DFT results

Calculations on Zr₁₀Pb₇ (P3̄1m) with PET-OMat-S (machine-learned potential) yield an atomic volume of 24 Å³/atom.

Calculations on AgCuIn₄ (I422) with r²SCAN+D3(BJ) yield a formation energy from the elements of 0.0 eV per atom.

Calculations on InCuO (P4̄2m) with MACE-MPA-0 (machine-learned potential) yield a wavenumber of the lowest-lying optical phonon at the Brillouin zone centre (negative if imaginary) of -26.18 cm-1.

Calculations on YScAlInN₄ (Cm) (uniaxial [001] strain of +2.4%) with PBE yield an average electron effective mass of 0.43 m_0.

Calculations on CaS (P63/mmc) with HSE06 yield a theoretical smallest valence-to-conduction band gap at the same k-point of 4.031 eV. Experiment gives CaS (phase not stated) a smallest direct gap of 5.34 eV (2 K, at X).

With MACE-MPA-0 (machine-learned potential), we obtain for α-cristobalite SiO₂ (P4₁2₁2) a C44 of 71.30 GPa, a ν (Hill average) of -0.154, a longitudinal wave speed cL in a polycrystal of 5.759 km s⁻¹, a vt (polycrystal) of 4.336 km s⁻¹ and a ΘD (elastic) of 555.5 K. In experiments on SiO2 (P41212), the C44 is 67.2 GPa (Brillouin scattering), the Poisson's ratio is -0.169 (alpha cristobalite) and the Debye temperature is 475 K (α-cristobalite, calorimetric, low-temperature limit, approximate). In experiments on SiO2 (amorphous), the longitudinal speed of sound is 5.96 km/s (typical value for silica optical fibre). In experiments on SiO2 (amorphous, fused silica), the transverse speed of sound is 3800 m/s (298 K, approximate typical value).

With LDA, we obtain for cubic HfO₂ (Fm3̄m) an average electron effective mass of 0.78 m_0.

Calculations on NaLiNb₂O₆ (R3) (uniaxial [0001] strain of +3%) with SevenNet-0 (machine-learned potential) yield a strain energy of 4.537 meV per atom and a uniaxial stress (tension positive) of 4.058 GPa.

With PBE, we obtain for ZrN (P6₃/mmc) a shear modulus (VRH average) of 147.8 GPa, a VRH-averaged elastic modulus E of 369.5 GPa, a C11 of 475.5 GPa, a C12 of 138.3 GPa, a C13 of 118.1 GPa and a C33 of 513.4 GPa. In the lab, ZrN (NaCl type, Fm-3m) shows a shear modulus of 159 GPa. In the lab, ZrN (cubic, Fm-3m) shows a Young's modulus of 500 GPa.

With PBE, we obtain for LiZnC₁₂ (P6/mmm) (+0.8% (112̄0) biaxial strain) an atomic volume of 14 Å³/atom.

With PET-OMat-S+D3(BJ) (machine-learned potential), we obtain for In2TeSe (R3m) a C44 of 10.96 GPa.

With PBE, we obtain for NaLiNi₂O₄ (C2/m) (-2% (001) biaxial strain) a maximum atom-resolved spin moment of 0.699 μB, a strain energy of 6.145 meV per atom and a direction-averaged in-plane stress σip (positive for tension) of -5.118 GPa.

With r2SCAN, we obtain for ordered Zr₀.₂₅Ti₀.₇₅O₂ (P2) (uniaxial [001] strain of +0.8%) a directionally averaged hole effective mass (harmonic mean) of 2.167 m_0, a strain energy of 0.547 meV per atom and a uniaxial stress (tension positive) of 2.039 GPa.

With LDA, we obtain for rocksalt VC a bulk modulus B of 350 GPa.

Calculations on zinc-blende AlAs (F-43m) (+1.5% uniaxial strain along [111], other dimensions held) with HSE06@PBE yield a theoretical band-gap energy of 2.1 eV. Experimentally, unstrained AlAs (F-43m) has a band gap of 2.16 eV.

Calculations on ordered Mg₀.₂₅Zn₀.₇₅O (Pmm2) ((001) biaxial strain, ε∥ = +1.5%, ε⊥ = 0) with BLYP+D3 (remark: doubtful) yield a directionally averaged hole effective mass (harmonic mean) of 0.619 m_0.